Crystal & Symmetry & Functional & Remark & Result & experimental value \\
\hline
xenotime thulium phosphate & - & LAK & - & a 6.829 angstrom; lattice parameter c 5.981 angstrom & a = 6.839, c = 5.986 Å (tetragonal) \\
cubic NaBrO3 (sodium bromate) & P2_13 & BEEF-vdW & - & longitudinal wave velocity vl 3.77 km/s; transverse sound velocity 2.20 km/s; TD 287 K & longitudinal speed of sound 4 km/s (298 K), transverse speed of sound 2.236 km/s (cubic, single crystal, 300 K, Hill average of single-crystal constants, adiabatic, ultrasonic pulse), Debye temperature 247 K \\
NaI & Fm-3m & HSE & - & TD 160 K & Debye temperature 164 K (rocksalt, calorimetric, low-temperature limit) \\
CdCl2-type CoCl2 & R-3m & r²SCAN+rVV10 & - & formation energy from the elements -1.07 eV per atom & formation enthalpy -313 kJ/mol, or -1.08 eV/atom (298 K, assessed thermochemical data) \\
kyawthuite (bismuth antimonate) & - & AM05 & without LO-TO splitting & ω_max(Γ) 736 cm^-1 & highest zone-centre phonon 783 cm⁻¹ (powder, Raman) \\
delta′-LiAl3 & Pm-3m & RPBE & - & a 4.056 angstrom & a = 4.01 Å (δ' (L12)) \\
AuIn2 & Fm-3m & B3LYP & - & elastic stiffness coefficient c33 60.6 GPa; elastic stiffness coefficient c44 17.1 GPa; elastic stiffness coefficient c66 17.1 GPa & - \\
orthorhombic CsGeB3O7 & Pna2_1 & HSE06+D3 & - & calculated bandgap 6.82 eV & band gap 5.76 eV \\
alpha-MnAs & P63/mmc & HSE & - & volume per atom 18.7 A^3/atom & MnAs (Pnma): volume 16.73 Å³/atom (diffraction) \\
tetragonal pentavanadium trisilicide & - & PET-OMATPES (a learned potential that was trained on r²SCAN), at its own relaxed structure and not DFT's & - & volume per atom 12.8 A^3/atom & volume 13.21 Å³/atom (diffraction) \\
ferrosilite (ferrous metasilicate) & Pbca & RPBE, Reuss's bound, as under hydrostatic pressure & - & bulk modulus K 79 GPa & bulk modulus 100 GPa (orthoferrosilite) \\
cubic perovskite ETO & - & GGA-PBEsol & - & formation energy from the elements -3.26 eV per atom & - \\
cubic CeB6 (cerium hexaboride) & Pm-3m & AM05 & - & longitudinal wave velocity vl 8.26 km/s; transverse sound velocity 4.93 km/s; TD 729 K & Debye temperature 747 K \\
monoclinic Ca4GdO(BO3)3 (gadolinium calcium oxyborate) & Cm & B3LYP & in its own antiferromagnetic order & magnetic moment per atom 0.00 μB/atom & - \\
cubic barium zirconate & - & revPBE+D3 & - & bulk modulus K 152 GPa & - \\
orthorhombic SbSeI (antimony selenoiodide) & Pnma & DFT-LDA & the highest polar mode's & frequency of the q = 0 transverse optical mode 206 cm^-1 & - \\